DFT results

compound, space group, case, theory, remark, result, experiment
Pd, Fm-3m, -, DFT-LDA, -, volume per atom 14.2 Å³ per atom, volume 14.75 Å³/atom (diffraction)
CsYCdSe₃, Cmcm, strained +3.6% in shear between [010] and [001], DFT-LDA, -, hole eff. mass (directional harmonic avg.) 0.414 m₀; strain energy per atom 1.389 meV atom⁻¹; stress in shear 0.432 GPa, -
ScCu₂InO₄, C2/m, -4.5% biaxial (010) strain at constant perpendicular cell length, DFT (PBEsol), -, strain energy per atom 74.60 meV atom⁻¹; average in-plane stress (tensile positive) -21.50 GPa, -
Sc₂InAlN₄, Cmmm, -, DFT (PBE), doubtful, static εr 50.9, -
trigonal tellurium, P3₂21, -, SevenNet-0 (machine-learned potential), doubtful: it relaxed to a cell whose proportions differ from the given one's by over 8%, longitudinal sound velocity vl (polycrystalline) 3.151 km s⁻¹; polycrystalline transverse sound velocity 1.165 km s⁻¹; elastic-constant Debye temperature TD 123.1 K, "longitudinal speed of sound 2610 m/s (hexagonal, 293 K), transverse speed of sound 1.41 km/s (polycrystal, 98% dense, ultrasonic pulse-echo), Debye temperature 153 K (trigonal)"
Li4Mn4PAs3, P4mm, -, PET-OMat-S (machine-learned potential), -, lowest Γ-point phonon frequency excluding acoustic modes (imaginary reported as negative) 44.67 cm⁻¹, -
BaSrZr2O6, Fm-3m, -, MACE-MPA-0+D3(BJ) (machine-learned potential), -, K0 159 GPa, -
strontium nickel molybdate (Sr₂NiMoO₆), I4/m, -, r2SCAN meta-GGA, -, conduction-band effective mass 1.20 m₀, -
LaYTa2O8, C2, "+1.5% biaxial strain in the (001) plane, other dimensions held", r2SCAN meta-GGA, -, strain energy per atom 5.348 meV atom⁻¹; average in-plane stress (tensile positive) 4.199 GPa, -
CdMnZnS₃, Imm2, -, AM05, not the ground state, magnetic moment per atom 0.83 μB per atom, -
MgCoTi₄O₈, F4̄3m, -, MACE-MPA-0 (machine-learned potential), -, longitudinal sound velocity vl (polycrystalline) 7.548 km s⁻¹; polycrystalline transverse sound velocity 3.321 km s⁻¹; elastic-constant Debye temperature TD 499.3 K, -
PIN (Pb₂InNbO₆), P4/mmm, -, MACE-MPA-0 (machine-learned potential), without LO-TO splitting, highest phonon wavenumber at q = 0 (without LO–TO splitting) 719 cm⁻¹, -
Mn₃Fe₃Cd₂, P6̄m2, -, DFT (PBEsol), -, volume per atom 12.9 Å³ per atom, -
GaAlPN, Pmm2, -, DFT (PBEsol), -, arithmetic mean of the Voigt and Reuss shear moduli 64.26 GPa; VRH-averaged elastic modulus E 163.9 GPa; ν_VRH 0.275; estimated Vickers hardness (empirical correlation) 9.703 GPa; longitudinal sound velocity vl (polycrystalline) 7.284 km s⁻¹; polycrystalline transverse sound velocity 4.058 km s⁻¹, -
TbEu₂Os, Pnma, -, PBE+U, -, formation enthalpy 0.09 eV/atom, -
GaAl₅N₆, Pm, -, PET-OMAD-S (machine-learned potential), -, arithmetic mean of the Voigt and Reuss shear moduli 112.1 GPa; VRH-averaged elastic modulus E 281.6 GPa; ν_VRH 0.256; estimated Vickers hardness (empirical correlation) 16.92 GPa; longitudinal sound velocity vl (polycrystalline) 9.542 km s⁻¹; polycrystalline transverse sound velocity 5.464 km s⁻¹, -
LiCuO, Cmme, -, SevenNet-l3i5 (machine-learned potential), -, formation enthalpy -1.05 eV/atom, "LiCuO (I4/mmm): formation enthalpy -391.1 kJ/mol (powder, 298 K, HCl solution calorimetry at room temperature)"
MgZnO₂, P3m1, at 16 GPa, DFT (PBEsol), -, volume change -13.81 %, -
Si₂GeO₆, C222, -, HSE06@PBE, -, theoretical E_gap 6.72 eV, -
SnGe3Se4, Pm, -2% uniaxial strain along [100], DFT-LDA, doubtful: the gap is so narrow that the bands may be inverted, hole eff. mass (directional harmonic avg.) 0.378 m₀, -
Y₃Sc₄N₇, R3̄m, "R3̄m ordered phase, 14% dissimilar pairs", MACE-MPA-0+D3(BJ) (machine-learned potential), -, formation enthalpy -1.97 eV/atom, -
PbHgSSe, R3m, at 4 GPa, DFT (PBEsol), -, volume per atom 22.9 Å³ per atom, -
GeHfO₄, P3̄m1, "P3m1 ordered phase, 38% dissimilar pairs", SevenNet-0 (machine-learned potential), -, volume per atom 25.6 Å³ per atom, GeHfO4 (I41/a): volume 10.34 Å³/atom (diffraction)
MgCdZnO₃, Cm, "+3% strain along the [001] axis, no transverse cell relaxation", DFT (PBEsol), -, mean NN distance 2.026 Å; shortest O nearest-neighbour distance 1.982 Å; d_max from O to its first coordination shell 2.221 Å, -